Calculated properties

In2Ga2AlSb5 (C222) was studied in PET-OMAD-S (machine-learned potential), where its K_0 equals 44 GPa.

Within DFT (r2SCAN), tetragonal YAlN2 (P4/mmm, No. 123) is found to have a K_0 of 189 GPa.

tetragonal aluminium vanadate (I-4m2, No. 119) (+1% biaxial strain in the (100) plane) was studied in DFT (PBE) (remark: doubtful), where its directionally averaged hole effective mass (harmonic mean) equals 1.996 mₑ.

orthorhombic Pt3In3Sn2 (Pmm2, No. 25) (+1% biaxial strain in the (100) plane, other dimensions held) was studied in DFT (PBE) (remark: doubtful: the k-mesh, or the interpolation on it, may be too coarse), where its strain energy per atom equals 1.747 meV atom⁻¹ and its mean in-plane stress σ_∥ (positive = tensile) equals 1.556 GPa.

Within DFT (PBE), hexagonal Fe2AsCl (P-6m2, No. 187) is found to have a DOS within ~0.2 eV of E_F of 0.920 states/eV per atom, a Fermi velocity averaged over the Fermi surface of 2.014 10⁵ m/s, a spin polarisation near the Fermi level of -46.35 % and a highest spin moment of any atom of 1.831 Bohr magnetons.

In the lab, Cu3Sn (Cmcm) shows a volume of 14.29 Å³/atom (293 K, diffraction). hexagonal Cu3Sn (P6_3/mmc, No. 194) was studied in DFT (PBEsol), where its mean atomic volume equals 14 Å³ per atom.

hexagonal ordered Sn0.5Si0.5C (P6_3mc, No. 186) (-1.6% biaxial strain in the (0001) plane) was studied in PET-OMAD-S+D3(BJ) (machine-learned potential) (remark: without LO-TO splitting), where its maximum zone-center phonon frequency (no LO-TO splitting) equals 897 cm^-1.

orthorhombic BAl2PAs2 (Imm2, No. 44) was studied in HSE06@PBE, where its theoretical VBM–CBM gap equals 1.3 eV.